PBE+D3(BJ) predicts that monoclinic BaSb2 in P21/m has a formation energy from the elements of -0.73 eV per atom. optB88-vdW predicts that NaCl-type SnSe has a calculated energy band gap of 0.00 eV. As measured, SnSe (orthorhombic distorted rock salt) has a band gap of 0.9 eV (300 K, indirect). r2SCAN meta-GGA predicts that tetragonal Pb2RuTiO6 in I4/m (on the lattice of Pb2RuSnO6) has a density of electronic states g(E) within roughly 0.2 eV on either side of the Fermi level of 0.248 states/eV per atom, a spin polarization near the Fermi level of -100 % and a largest local spin magnetic moment μ_spin of 1.463 μB. r2SCAN meta-GGA predicts that cubic CaRuO3 in Pm-3m has a density of electronic states g(E) within roughly 0.2 eV on either side of the Fermi level of 0.212 states/eV per atom, a spin polarization near the Fermi level of -74.78 % and a largest local spin magnetic moment μ_spin of 1.135 μB. LDA+U gives monoclinic FeOCl in P2/c a magnetic moment per atom of 0.00 μ_B/atom. DFT-LDA predicts that tetragonal BaSrHf2O6 in P4/mmm (-1.5% biaxial strain in the (001) plane) has a calculated energy band gap of 3.46 eV. SevenNet-l3i5 (machine-learned potential) predicts that rutile ZnF2 in P42/mnm has a cell volume per atom of 12.2 Å³ per atom. As measured, it has a volume of 11.56 Å³/atom (diffraction). DFT (PBEsol) predicts that monoclinic InBP2 in C2/m has a calculated energy band gap of 0.00 eV. DFT (PBEsol) gives chalcopyrite CuGaSe2 (-1.6% biaxial strain in the (001) plane) a cell volume per atom of 21.4 Å³ per atom. Experiment gives unstrained CuGaSe2 (I-42d) a volume of 21.76 Å³/atom (293 K, diffraction). DFT-LDA predicts that tetragonal W5Si3 in I4/mcm (+2% uniaxial strain along [001], other dimensions held) has a density of electronic states g(E) within roughly 0.4 eV on either side of the Fermi level of 0.570 states/eV per atom, a strain energy per atom of 7.790 meV/atom and a uniaxial normal stress (compression negative) of 8.067 GPa. DFT (PBE) gives Sr2BiNbO6 in Pmm2 a calculated energy band gap of 1.40 eV. DFT-LDA predicts that monoclinic Y2GeSiO7 in Cm (-1.5% uniaxial strain along [001]) has an electron effective mass of 0.48 m_e.